Calculated properties

Q: What does SevenNet-l3i5 (machine-learned potential) give for PdNi₅ (space group P3̄m1)?
A: The C44 is 64.30 GPa and the polycrystalline Poisson's ratio ν (Hill average) is 0.352.

Q: What does PBEsol give for the neutral S vacancy (V_{S}) (site 1 of 2) in Sn₄AsSeS₂ (space group P2/m) (32-atom cell)?
A: The DOS within ~0.4 eV of E_F is 0.344 states/eV per atom.

Q: What does PET-OMAD-S (machine-learned potential) give for the (11-20) surface of V2Ru3Ge2 (space group R3m) (8.3 Å film)?
A: The surface energy γ is 2.2 J/m².

Q: What does PBEsol give for the (110) surface of TlPS3 (space group Immm) (5.1 Å film)?
A: The computed smallest direct gap is 1.856 eV.

Q: What does PBEsol give for Mg incorporated on the In sublattice (Mg_{In}) (site 2 of 3) in ordered In₀.₃₇₅Ga₀.₂₅Al₀.₃₇₅As (space group P222) (1 in 6)?
A: The ΔE_sub is 0.1 eV.

Q: What does r2SCAN give for Bi incorporated on the Pb sublattice (Bi_{Pb}) in K₂Pb₂O₃ (space group I2₁3) (1 in 8)?
A: The ΔE_sub is 1.3 eV.

Task: estimate the r2SCAN result for Pd₂AuCu₃ (space group P4/mmm).
Answer: mean atomic volume 14 A^3/atom

Task: estimate the r2SCAN result for Cl incorporated on the C sublattice (Cl_{C}) in Zr₃AlC₂ MAX phase (1 in 12).
Answer: a-axis length 3.359 Å, c lattice constant 19.90 Å, ⟨d⟩ from the doped site to its 6 NNs 2.520 Å and change in cell volume per atom 1.246 %

Task: estimate the r2SCAN result for VRh (space group Cmmm).
Answer: a-axis length 5.730 Å, lattice parameter b 6.692 Å, c lattice constant 2.792 Å, volumetric mass density 9.546 g cm⁻³, ⟨d_NN⟩ 2.480 Å and min. internuclear distance 2.330 Å

Task: estimate the r2SCAN result for a film with its surfaces parallel to the (100) planes of CsBi₂F₇ (about 7 Å thick (on the ordered crystal's own axes), with Br for the outermost F).
Answer: valence band maximum below the vacuum level 7.4 eV

Q: What does r2SCAN give for the (0001) surface of InSn3 (space group P63/mmc) (5.5 Å film)?
A: The surface energy γ is 0.2 J/m².

Task: estimate the r²SCAN+SOC result for the (100) surface of Ru2CuAl3 (space group P4/nmm) (6.3 Å film).
Answer: computed band-gap energy 0.0 eV

Task: estimate the PBEsol result for BaPbCl4 (space group P4/mmm).
Answer: harmonic average of the effective mass of holes over crystal directions 1.415 mₑ, Voigt–Reuss–Hill shear modulus 12.28 GPa, modulus of elasticity (Hill average) 33.29 GPa, C11 55.20 GPa and C12 34.35 GPa

Task: estimate the r2SCAN result for the Ca₂FeN₂(001) surface (space group C2/m) (5.6 Å film) (remark: not the ground state; doubtful).
Answer: electron affinity (EA) 1.7 eV

Q: What does vdW-DF3-opt1 give for the MoIr₃Al₂(110) surface (space group P4/mmm) (10.2 Å film)?
A: The work function Φ is 5.0 eV.

Task: estimate the r²SCAN+rVV10 result for P incorporated on the Sb sublattice (P_{Sb}) (4-fold site) in BaPdZnSb₂ (space group Cmme) (1 in 12) (remark: doubtful: it includes the strain energy of another functional's geometry).
Answer: ΔE_sub 0.3 eV

Q: What does LDA give for a sheet of TiMnS4 (space group P2/m) (2 layers)?
A: The net magnetization is 0.5 μB/atom.

Task: estimate the PBEsol result for Pd incorporated on the Au sublattice (Pd_{Au}) in ZrAuGe₂ (space group P4/mmm) (1 in 8).
Answer: DOS within ~0.4 eV of E_F 0.446 states/eV per atom

Q: What does MACE-MPA-0+D3(BJ) (machine-learned potential) give for In6Ga2TeSe5S2 (space group Cm)?
A: The ΔE_f is -0.5 eV atom⁻¹.

Q: What does HSE06 give for Na incorporated on the Ba sublattice (Na_{Ba}) (5-fold site) in Ba₂OFAt (space group C2/m) (1 in 12)?
A: The computed largest gap near E_F is 2.566 eV, the computed occupied-unoccupied gap is 1.325 eV, the M_tot per cell is 1 μB and the highest spin moment of any atom is 0.511 μB.

Task: estimate the HSE06 result for the alpha-cristobalite silicon dioxide(001) surface (space group P4₁2₁2) (12.3 Å film).
Answer: computed smallest direct gap 5.565 eV
Measurements on bulk SiO2 (P42/mnm) find an optical gap of 8.75 eV (single crystal, 290 K, optical absorption threshold).

Q: What does PBEsol give for N incorporated on the O sublattice (N_{O}) (site 2 of 4) in β-strontium monoaluminate (space group P6₃) (1 in 24)?
A: The a-axis length is 8.927 Å, the c lattice constant is 8.370 Å, the ⟨d⟩ from the doped site to its 2 NNs is 1.848 Å and the change in cell volume per atom is 0.683 %.

Task: estimate the r2SCAN result for a (11-20) film of Ta4SnC2P (about 8 Å thick (on the ordered crystal's own axes), with Al for the outermost Sn).
Answer: DOS within ~0.2 eV of E_F 0.559 states/eV per atom

Q: What does HSE06 give for the ordered Cs₀.₅K₀.₅NaTe(101̄0) surface (space group P3̄m1) (4.6 Å film)?
A: The computed smallest direct gap is 1.586 eV.